Computed values

Ca2ZrRuO6 (P21/c)
functional: r2SCAN
Zr NQCC (absolute value): 8.32 MHz
highest Zr NQR frequency: 2.24 MHz
principal EFG component Vzz at the Ru site: 16.8 ×10²¹ V/m²
electric field gradient asymmetry η at the ruthenium nucleus: 0.36
Ru NQCC (absolute value): 187 MHz
highest Ru NQR frequency: 54.7 MHz

La2Pd4Sb3P (P-4m2)
functional: r2SCAN
lanthanum 5d occupation number per atom: 2.1
band center ε_5d − EF of occupied La states: -2.59 eV
lanthanum 4f occupation number per atom: 0.2
band center ε_4f − EF of occupied La states: -1.80 eV
palladium 4d occupation number per atom: 9.3
band center ε_4d − EF of occupied Pd states: -3.58 eV

Ni₃Ca₂Ba₂C₅ (C2/m)
functional: r2SCAN
atomic volume: 18.0 Å³ per atom

C₈H₁₂O₃ (P1̄)
functional: r²SCAN+rVV10
atomic volume: 8.3 Å³ per atom
expt.: volume 8.85 Å³/atom (200 K, diffraction)

Ga₂ZnNiSr₂ (Ibam)
functional: r2SCAN
unscreened plasma frequency: 3.08 eV
rms electron group velocity at EF: 3.63 ×10⁵ m/s
ρ0λ product: 20.6 ×10⁻¹⁶ Ω m²
lowest Drude plasma frequency: 2.13 eV
max. plasma freq.: 3.51 eV
best-axis ρλ: 16.0 ×10⁻¹⁶ Ω m²

FePbIO₆ (P312)
functional: r2SCAN
convex hull distance ΔE_hull: 0.0 meV/atom
E_coh per atom: 3.82 eV/atom
density ρ: 6.36 g/cm³
formation enthalpy with spin-orbit coupling: -0.904 eV/atom

Sr₂LiGe₃ (Fmmm)
functional: r2SCAN
NN Ge–Ge separation: 2.48 Å
first-neighbor distance r(Li–Ge): 2.50 Å
first-neighbor distance r(Sr–Ge): 3.33 Å

BaSb2Se4 (Cmcm)
functional: r²SCAN+rVV10
calculated min. direct gap (incl. SOC): 0.11 eV

Zn₄WHf (F4̄3m)
functional: r2SCAN
unscreened Drude plasma energy: 2.70 eV
lowest-energy plasmon: 16.70 eV
solar absorptance of an opaque sample: 47 %
visible light transmittance of a 10 nm film: 25 %
mean interband ε″ (800–2500 nm): 42

FeV₃Nb₂ (P6₃/mmc)
functional: r2SCAN
modulus of elasticity in shear: 77.0 GPa
elastic modulus (E): 203 GPa
Poisson's ratio σ: 0.32
density ρ: 7.46 g/cm³
bulk modulus B: 189 GPa
universal elastic anisotropy index: 0.09

Rh₄MnTi₅ (P4/mmm)
functional: r2SCAN
avg. Bader vol. (Ti): 9.6 Å³
avg. Bader vol. (Mn): 15.9 Å³
avg. Bader vol. (Rh): 20.0 Å³

Os₂MgO₆ (P4₂/mnm)
functional: r2SCAN
mn* parallel to the (001) plane: 1.3 m_e
c-axis electron effective mass: 2.0 m_e

NH₄Li₂Be₂F₇ (Pnma)
functional: r²SCAN shifted to the HSE06 gap
long-wavelength refractive index: 1.35
optical dielectric constant: 1.83
real refractive index (589 nm): 1.36
long-wavelength birefringence: 0.003
optical birefringence at 589 nm: 0.003
V-number: 130

Co₂Y₃Si₃ (Cmcm)
functional: r2SCAN
avg. Bader vol. (Y): 15.5 Å³
avg. Bader vol. (Co): 16.6 Å³
avg. Bader vol. (Si): 22.2 Å³

Rh₂NiCa₂ (Immm)
functional: r2SCAN
remark: metallic, and in good metals electrons carry most of the heat
Pugh's ratio B/G: 2.49
speed of sound (longitudinal): 4.85 km/s
speed of sound (transverse waves): 2.48 km/s
average sound velocity: 2.78 km/s
ΘD: 308 K
theoretical minimum κL: 0.76 W/mK

NaCoF3 (Cmcm)
functional: r²SCAN+U
first-neighbor distance r(Co–F): 2.03 Å
first-neighbor distance r(Na–F): 2.27 Å

BaSrLa4O8 (Pmc21)
functional: r2SCAN
electron density-of-states effective mass: 1.1 m_e
Nc at 300 K: 2.8e+19 cm^-3
energy offset of the second conduction band from the first: 0.23 eV
hole mass: 6.2 m_e
m*_DOS,h: 7.2 m_e
hole effective density of states (Nv) at 300 K: 4.9e+20 cm^-3

NbTiP₂ (P3̄m1)
functional: r2SCAN
Nb NQCC (absolute value): 66.0 MHz
highest Nb NQR frequency: 11.0 MHz
principal EFG component Vzz at the P site: 0.01 ×10²¹ V/m²

Cu₂AgSiS₄ (I4̄2m)
functional: r2SCAN
atomic volume: 18.7 Å³ per atom

Ir₂Zr₃Hf (Pmc2₁)
functional: r2SCAN
unscreened plasma frequency: 3.09 eV
rms electron group velocity at EF: 3.15 ×10⁵ m/s
ρ0λ product: 18.7 ×10⁻¹⁶ Ω m²
lowest Drude plasma frequency: 2.64 eV
max. plasma freq.: 3.35 eV
best-axis ρλ: 16.1 ×10⁻¹⁶ Ω m²

Zn2Mn2Nb2O9 (P-3c1)
functional: r²SCAN+U
electron band mass: 0.68 m_e

Pt₁₂Mg₃Ge (P4/mmm)
functional: r2SCAN
mean atoms-in-molecules (AIM) charge on Mg: 1.66 e
mean atoms-in-molecules (AIM) charge on Pt: -0.48 e
mean atoms-in-molecules (AIM) charge on Ge: 0.80 e

Sn₅Y₂ (Pmmn)
functional: r2SCAN
avg. Bader vol. (Y): 17.2 Å³
avg. Bader vol. (Sn): 30.3 Å³

C23H14O (P-1)
functional: r²SCAN+rVV10
energy separation between the two highest valence bands: 0.13 eV

Y3RhGa3Si2 (P-62m)
functional: r2SCAN
L*: 76
CIELAB a*: 4
b* coordinate in CIELAB colour space: -4
chroma (C*ab): 6

ScZn12 (I4/mmm)
functional: r2SCAN
reflectivity for light of wavelength 450 nm: 69 %
reflectivity for light of wavelength 550 nm: 65 %
reflectivity for light of wavelength 633 nm: 59 %
reflectivity for light of wavelength 650 nm: 59 %

InZnAgSc (F4̄3m)
functional: r2SCAN
ε2^inter(3 eV): 14
ε2^inter(5 eV): 8.4

Bi₂InBa₂ (Cmc2₁)
functional: r²SCAN+rVV10
reflectivity for light of wavelength 450 nm: 44 %
reflectivity for light of wavelength 550 nm: 40 %
reflectivity for light of wavelength 633 nm: 38 %
reflectivity for light of wavelength 650 nm: 37 %

NiHo₂BaO₅ (Immm)
functional: r²SCAN+U
electron density-of-states effective mass: 0.76 m_e
Nc at 300 K: 1.7e+19 cm^-3
energy separation to the next conduction band of the same spin: 0.73 eV
hole mass: 1.6 m_e
m*_DOS,h: 2.5 m_e
hole effective density of states (Nv) at 300 K: 1e+20 cm^-3

Y₆AsTe₃Se₂ (C2/m)
functional: r²SCAN+rVV10
atomic volume: 26.4 Å³ per atom

SnNa₂KF₈ (P2/m)
functional: r2SCAN
hole effective mass mh* at 13° from the (100) normal: 33 m_e

BiNi₄La₂As₃ (P4̄m2)
functional: HSE06
calculated Eg^SOC: 0.00 eV